Simulation summary

Zr3Pd2In in P4/mmm, no. 123, neutral antisite Pd on the In sublattice, 24-atom host supercell, chemical potentials taken from the elemental phases
functional: HSE06 hybrid DFT
remark: doubtful: it includes the strain energy of another functional's geometry
defect formation energy: 0.16 eV

HgSbTeI in Cm, (010) surface, 4.2 Å film
functional: r2SCAN meta-GGA
electron affinity: 3.47 eV

ScZr2Ni2 in P4/mbm, no. 127
functional: DFT (PBEsol)
volume per atom: 17.2 A^3/atom

AuCu2Ag in P4/mmm, no. 123
functional: DFT (PBEsol)
remark: doubtful: the cell and its end members may not have kept one structure
mixing energy relative to AuCu3 and AuAg3 in the Pm-3m structure: 49.42 meV/atom

EuNbO4 in C2/c, Ti substituting for Eu, 1 in 4
functional: HSE06 hybrid DFT
remark: doubtful: it includes the strain energy of another functional's geometry
substitution energy: 2.06 eV

Cu2SnBi in P-3m1, no. 164, (10-10)-oriented surface, d_slab = 3.7 Å
functional: r2SCAN meta-GGA
average DOS within approximately ±0.2 eV of the Fermi level: 0.475 states/eV per atom

TiCu5Ag3 in Imm2, no. 44
functional: HSE06 hybrid DFT
remark: doubtful: it includes the strain energy of another functional's geometry
ΔH_f: 0.15 eV per atom

ThOPo in P4/nmm, sheet, 1 layer
functional: DFT-LDA
remark: doubtful: it includes the strain energy of another functional's geometry
ΔH_f: -2.61 eV per atom

Fe2Ge, (10-10) film, about 11 Å thick, with Co for the outermost Fe
functional: PBEsol+DMFT
largest lasting magnetic moment of any d shell in the paramagnetic regime: 2.216 μB
largest unscreened (instantaneous) d-shell local moment: 2.530 μB
quasiparticle mass enhancement 1/Z: 3.588

Zr2AuAg in P4/mmm, no. 123
functional: r²SCAN+SOC
remark: doubtful: it includes the strain energy of another functional's geometry
ΔH_f: -0.28 eV per atom

Pb3Sc4O9 in R-3m, no. 166
functional: DFT-LDA
electron effective mass m*: 0.37 m_e

La2FeCoO6 in R-3, (11-20) surface, 10.9 Å film
functional: HSE06 hybrid DFT
mean nearest-neighbour distance: 1.996 Å
geometric slab thickness excluding atomic radii: 10.20 Å
smallest interatomic separation: 1.820 Å

gamma-TiCu in P4/nmm, Sn substituting for Cu, 1 in 16
functional: HSE06 hybrid DFT
average DOS within approximately ±0.4 eV of the Fermi level: 0.369 states/eV per atom

Ni2CuAl3 in P21/m, neutral Cu-on-Ni antisite (site 1 of 2), 24-atom cell
functional: TM
average DOS within approximately ±0.4 eV of the Fermi level: 0.281 states/eV per atom

ZnPVO5 in C2/c, no. 15, neutral antisite P on the vanadium sublattice, supercell of 32 atoms
functional: HSE06 hybrid DFT
remark: doubtful: the cell's symmetry or starting geometry may have kept it from a lower structure
mean radial displacement of the defect's first coordination shell (positive outward): 0.041 Å
maximum host-atom displacement: 0.367 Å

MgZn2O3 in I-4m2, no. 119, neutral Mg monovacancy, supercell of 30 atoms
functional: r2SCAN meta-GGA
computed largest gap near E_F: 1.949 eV
computed HOMO-LUMO energy gap ΔE_HL: 0.000 eV
experiment: MgZn2O3 (alloy, P63mc): band gap = 3.99 eV (film, optical transmission)

AuCu8 in I4/mmm, no. 139, (101)-oriented surface, d_slab = 9.9 Å
functional: r2SCAN meta-GGA
mean nearest-neighbour distance: 2.457 Å
geometric slab thickness excluding atomic radii: 8.464 Å
smallest interatomic separation: 2.400 Å

Ag2Cu in P4/nmm, no. 129, (101)-oriented surface, d_slab = 8.2 Å
functional: HSE06 hybrid DFT
computed electronic band gap: 0.00 eV

Sn2OFBr in Cmme, no. 67, (110)-oriented surface, d_slab = 5.1 Å
functional: r²SCAN+D3(BJ)-ATM
electron affinity: 2.53 eV

AuAg4In in P3m1, no. 156
functional: HSEsol
computed electronic band gap: 0.00 eV

ZnWO4 in P2/c, P substituting for Zn, 1 in 8
functional: r²SCAN+rVV10
total magnetic moment per cell: 1 μB

Ti8Al2C3N3 in P3m1, no. 156, O-on-N substitution (site 2 of 3), with 11.1% oxygen
functional: HISS
average DOS within approximately ±0.4 eV of the Fermi level: 0.292 states/eV per atom

Mg2IrZn2 in C2/c, no. 15, (100)-oriented surface, d_slab = 9.1 Å
functional: r2SCAN meta-GGA
E_vac − E_F: 2.69 eV

Mn4ZnGaC2 in P-6m2, no. 187, (11-20)-oriented surface, d_slab = 7.1 Å
functional: HSE06 hybrid DFT
remark: doubtful
E_vac − E_F: 3.98 eV

GaB3N2P2 in Cm, no. 8, Zn-on-Ga substitution (3-fold site), substituted fraction x = 1/4
functional: BEEF-vdW
average DOS within approximately ±0.4 eV of the Fermi level: 0.041 states/eV per atom

Mn3PtS8 in R-3m, no. 166, free-standing 2D crystal, layer count 2
functional: r²SCAN+rVV10
valence band maximum below the vacuum level: 6.20 eV

Y4CoAg in C2/c, (010) surface, 12.1 Å film
functional: DFT (PBEsol)
E_vac − E_F: 3.20 eV

PdAu4Ag4 in I4/mmm, no. 139
functional: EAM (force field)
bulk modulus B: 139 GPa

KZnSb in P-6m2, no. 187
functional: HSE06 hybrid DFT
computed largest gap near E_F: 1.216 eV
computed HOMO-LUMO energy gap ΔE_HL: 1.216 eV

Zr5RuFe4 in P4/mmm, no. 123
functional: r2SCAN meta-GGA
remark: doubtful
volume per atom: 16.8 A^3/atom

Ca4Cu in Cc, Li substituting for Cu, 1 in 6
functional: r2SCAN meta-GGA
average DOS within approximately ±0.4 eV of the Fermi level: 0.891 states/eV per atom

Y2Ni2Cu3 in C2/m, neutral Cu vacancy (6-fold site), 28-atom cell, from the pure elements
functional: HSE06 hybrid DFT
remark: doubtful: it includes the strain energy of another functional's geometry
defect formation energy: 1.26 eV